Calculated properties

sodium magnesium niobium oxide Na3MgNbO5 in P2/c / HSE06 / calculated smallest direct gap: 4.51 eV
paraelectric hexagonal MnScO3 / r²SCAN+U / formation energy from the elements: -2.96 eV atom⁻¹
chromium tungsten molybdenum oxide Cr2WMoO8 in P2 / r²SCAN / crystallographic density D_x: 6.74 g/cc / energy above the convex hull of competing phases: 54 meV atom⁻¹ / cohesive energy per atom: 5.88 eV atom⁻¹
BaNiSiP2 in I-4m2 / r²SCAN / atomic volume: 18.7 A^3/atom
samarium rhenium manganese boride Sm2ReMnB4 in P21/m / r²SCAN / atomic volume: 13.2 A^3/atom
PbHgF4 in I4/mcm / HSE06 / calculated smallest direct gap: 3.39 eV
HeCoF3 in I41/a / r²SCAN+U fit to orders / spin-wave bandwidth from exchange constants fitted to magnetic orderings: 47 meV / Weiss constant from a fit to ordered spin states: -528 K / spin-wave velocity v_sw from exchange constants fitted to different magnetic orders: 18.3 km s⁻¹ / Néel temperature in the mean-field approximation from a fit to the energies of magnetic configurations: 242 K
chromium molybdenum fluoride CrMoF6 in R-3 / r²SCAN / max. atomic moment: 2.34 μ_B / volume magnetization μ_0M: 0.00 T / ferromagnetic stabilization energy relative to the lowest competing magnetic order: -11.4 meV per magnetic atom
BaCo2Ge2 in I4/mmm / r²SCAN / max. atomic moment: 1.30 μ_B / volume magnetization μ_0M: 0.00 T / magnitude of the spin polarisation of the Fermi-level density of states: 0.0 % / ferromagnetic stabilization energy relative to the lowest competing magnetic order: -26 meV per magnetic atom
platinum aluminum antimonide Pt5AlSb in P4/mmm / r²SCAN / shear modulus: 70.9 GPa / tensile modulus: 190 GPa
Sr2CoReO6 in I4/m / r²SCAN / calculated smallest direct gap: 0.19 eV
RbAg2PS4 in I-42m / HSE06 / calculated E_g: 2.27 eV
low-temperature orthorhombic La2NiO4 / PBEsol+DMFT at 600 K, paramagnetic / largest equal-time local moment along one axis in DMFT: 1.89 μ_B / maximum single-axis long-lived local moment of the paramagnetic phase from DMFT: 1.8 μ_B / PM-phase electronic gap within DMFT: 1.8 eV; vs experiment: band gap 4.0 eV (charge-transfer gap from optical and X-ray absorption spectra)
arsenopyrite (iron sulfarsenide) / r²SCAN / crystallographic density D_x: 6.34 g/cc / energy above the convex hull of competing phases: 5 meV atom⁻¹ / cohesive energy per atom: 3.86 eV atom⁻¹; vs experiment: density 6.07 g/cm³ (arsenopyrite, natural mineral)
Tl2AuInS4 in I4/mcm / HSEsol / atomic volume: 24.7 A^3/atom
orthorhombic Y2TiO5 in Pnma, (210) surface / r²SCAN / surface energy: 0.91 J m-2
cerium tungsten oxide Ce2WO7 in P4/nmm / a learned potential, on a structure that the potential relaxed and DFT didn't / MLIP-relaxed volume (no DFT relaxation): 12.18 A^3/atom / MLIP formation energy (MLIP-relaxed structure, no DFT relaxation): -3.009 eV atom⁻¹ / energy relative to competing phases from a machine-learning potential, on a geometry optimized with the potential but not with DFT: 167 meV atom⁻¹
PdCuAuZn intermetallic in P4/nmm / r²SCAN / crystallographic density D_x: 12.60 g/cc / cohesive energy per atom: 3.49 eV atom⁻¹ / N(E_F): 0.265 per eV per atom
TiNb2Mo intermetallic in Fm-3m / r²SCAN / max. atomic moment: 0.69 μ_B / volume magnetization μ_0M: 0.00 T / magnitude of the spin polarisation of the Fermi-level density of states: 0.0 % / ferromagnetic stabilization energy relative to the lowest competing magnetic order: -13 meV per magnetic atom
Ba2(OH)4·3H2O in Pm / r²SCAN+rVV10 / atomic volume: 9.9 A^3/atom
NdAu5As2 in P21/m / r²SCAN / crystallographic density D_x: 13.49 g/cc / energy above the convex hull of competing phases: 32 meV atom⁻¹ / N(E_F): 0.16 per eV per atom
KLaSe2 in P4/mmm, no spin / r²SCAN / formation energy from the elements: -1.88 eV atom⁻¹
Li2WTcO6 in R3 / the learned potential PET-MAD, at its own relaxed structure and not DFT's / MLIP-relaxed volume: 10.01 A^3/atom / MLIP formation energy (MLIP-relaxed structures): -2.060 eV atom⁻¹ / ΔE_MLIP vs. competing phases (all phases MLIP-relaxed): 135 meV atom⁻¹
N2S6O4 in P1 / r²SCAN+D4 / atomic volume: 18.0 A^3/atom
nickel metasilicate in R-3 / r²SCAN / crystallographic density D_x: 5.14 g/cc / energy above the convex hull of competing phases: 94 meV atom⁻¹ / cohesive energy per atom: 5.75 eV atom⁻¹
As2O3 in Fdd2 / r²SCAN+D4 / calculated E_g: 3.94 eV; vs experiment: As2O3 (monoclinic, P21/c): band gap 4.0 eV
strontium lead iodide SrPbI4 in Imma / r²SCAN+rVV10 / magnetic moment: 0.00 μB/atom
NaPd3O4 in Pm-3n / r²SCAN / formation energy from the elements: -0.89 eV atom⁻¹
ZrNi3Au2 intermetallic in P63mc, no spin / r²SCAN / atomic volume: 14.3 A^3/atom
Lu4Ni in Pbcm / PBE / crystallographic density D_x: 9.94 g/cc / energy above the convex hull of competing phases: 29 meV atom⁻¹ / cohesive energy per atom: 4.47 eV atom⁻¹ / N(E_F): 1.35 per eV per atom
LiB2F7 in P21 / PBE / crystallographic density D_x: 2.02 g/cc / energy above the convex hull of competing phases: 7 meV atom⁻¹ / cohesive energy per atom: 5.13 eV atom⁻¹
3R-silver gallium oxide / HSE06 / calculated E_g: 2.03 eV; vs experiment: band gap 2.5 eV (3-layer polytype, powder, diffuse reflectance)